Simulation summary

LaAuAl5 (No. 123) was studied in N12-SX, where its DOS near EF (about ±0.2 eV) equals 0.226 states/eV per atom.
Ga2Al3P2Sb3 (R3m) was studied in PET-OMAD-S (machine-learned potential), where its lowest zone-center optical phonon frequency (negative if imaginary) equals 34.60 cm⁻¹.
δ-Pd2Al3 (No. 164) (at p = 3 GPa) was studied in DFT-r2SCAN, where its lowest zone-center optical phonon frequency (negative if imaginary) equals 154.6 cm⁻¹.
BeCd3Te3Se (No. 160) was studied in DFT-r2SCAN, where its enthalpy of formation equals -0.56 eV per atom.
skippenite (Bi2Se2Te) (R-3m) was studied in HSE06+D3(BJ), where its lowest zone-center optical phonon frequency (negative if imaginary) equals 46.36 cm⁻¹.
TlInS (No. 63) (biaxially strained by -2.4% in the (001) plane) was studied in DFT-r2SCAN, where its DOS near EF (about ±0.2 eV) equals 0.186 states/eV per atom, its E_strained − E_unstrained equals 8.302 meV/atom and its average in-plane stress (tensile positive) equals -2.028 GPa.
FeRu3Ga12 (No. 38) ((001)-plane biaxial strain: +3.6%, cell clamped out of plane) was studied in AM05, where its computed bandgap equals 0.41 eV.
In experiments on Lu2Si2O7 (C2/m), the refractive index is 1.74 (Ce-doped). C-type lutetium pyrosilicate was studied in HSE06+BSE (remark: doubtful), where its EB of the lowest-lying direct exciton equals 1.039 eV, its lowest bright exciton energy equals 5.514 eV and its real part of the complex refractive index at 589 nm with excitonic effects equals 1.844.
In the lab, unstrained La2CuO4 (Cmce) shows a volume of 13.58 Å³/atom (diffraction). T′-La2CuO4 (I4/mmm) (-1.5% biaxial strain in the (100) plane) was studied in r2SCAN+SOC (remark: doubtful: the cell isn't fully relaxed), where its atomic volume equals 14.1 A^3/atom.
Within PBEsol+SOC, Si3GeSn2 (No. 119) is found to have an enthalpy of formation of 0.15 eV per atom.
Within DFT-r2SCAN, Ga6AsP3Sb2 (No. 1) is found to have a computed bandgap of 0.94 eV.
VO (P4/nmm) (+1.5% shear strain between [100] and [001]) was studied in PBEsol+DMFT, where its computed bandgap equals 0.00 eV.
Within DFT (LDA), BaZnAl3 (No. 107) is found to have a DOS near EF (about ±0.2 eV) of 0.339 states/eV per atom.
Within BEEF-vdW, TiPt2Se5Te (No. 8) (at p = 6 GPa) is found to have an atomic volume of 21.5 A^3/atom.
Ta2NbRu2Cu (P4mm) was studied in DFT-HSE06, where its DOS near EF (about ±0.2 eV) equals 0.445 states/eV per atom.
Within vdW-DF-cx, Mg3ZnO4 (P4/nmm) (-2.25% biaxial strain in the (001) plane) is found to have a computed bandgap of 2.61 eV.
Within vdW-DF3-opt1, sulfur (No. 63) is found to have a lowest zone-center optical phonon frequency (negative if imaginary) of 65.20 cm⁻¹.
Ni4Au (No. 12) was studied in DFT-r2SCAN, where its atomic volume equals 12.3 A^3/atom.
Within DFT-PBEsol, CoPt2Pd2 (No. 107) (cell parameters taken from CoPt2Ni2) (remark: without LO-TO splitting) is found to have a highest optical phonon frequency at Γ of 323 cm⁻¹.
trigonal barium disilicide (+2.4% uniaxial deformation along [0001], cell otherwise fixed) was studied in rSCAN, where its DOS near EF (about ±0.2 eV) equals 0.255 states/eV per atom and its average Fermi velocity equals 5.632 10⁵ m/s.
SnRuGe (No. 216) was studied in DFT-HSE06, where its DOS near EF (about ±0.2 eV) equals 0.656 states/eV per atom and its average Fermi velocity equals 6.023 10⁵ m/s.
Within DFT-r2SCAN, Ta2WReP4 (P-6m2) is found to have a basal-plane ρe-ph at 300 K of 25.87 μΩ cm, a ρph(300 K) along c of 34.42 μΩ cm, a total EPC strength λ of 0.371 and a 300 K electron mean free path of 6.070 nm.
Within LAK, Ti4PAsBiSb (No. 10) (biaxially strained by +3% in the (001) plane) is found to have a computed bandgap of 0.00 eV.
Within DFT-PBEsol, Re3Si4 (No. 139) (at p = 4 GPa) is found to have an atomic volume of 12.8 A^3/atom.
AgZn2GaTe4 (No. 121) was studied in evGW0@PBEsol, where its computed bandgap equals 1.62 eV.
VPt (P4/mmm) was studied in DFT-r2SCAN, where its bulk resistivity at room temperature equals 13.2 μΩ cm.
AlGaP2O8 (No. 5) was studied in DFT-PBEsol, where its relative permittivity εr (electronic contribution, averaged over directions) equals 2.385 and its orientationally averaged refractive index in the long-wavelength limit equals 1.544.
Pt3Zn (No. 69) was studied in DFT-PBEsol, where its DOS near EF (about ±0.4 eV) equals 0.970 states/eV per atom.
Hf2AsP (No. 160) was studied in DFT (LDA) (remark: doubtful: it includes the strain energy of another functional's geometry), where its enthalpy of formation equals -1.26 eV per atom.
Sr3STe2 (No. 139) was studied in DFT-PBEsol, where its harmonic average of the effective mass of holes over crystal directions equals 0.336 m_0, its Hill-averaged shear modulus GH equals 24.46 GPa, its aggregate Young's modulus Y (VRH) equals 60.68 GPa, its elastic modulus C11 equals 68.94 GPa and its elastic modulus C12 equals 34.08 GPa.
Within HSE06+D3(BJ), Hf4TiS6Se4 (No. 156) (uniaxially strained by +0.5% along [1-100]) is found to have a computed bandgap of 0.86 eV.
Within SevenNet-0 (machine-learned potential), V7Cr (No. 115) is found to have a Hill-averaged shear modulus GH of 40.36 GPa, an aggregate Young's modulus Y (VRH) of 113.4 GPa, a largest normal-mode wavenumber at the simulation cell's Brillouin-zone center of 360.4 cm⁻¹, an alloy formation energy referenced to the Pm-3n phases of chromium and vanadium of -54.20 meV/atom, a Poisson's ratio νH in the Hill approximation of 0.405 and a longitudinal sound velocity vl (polycrystalline) of 6.293 km s⁻¹.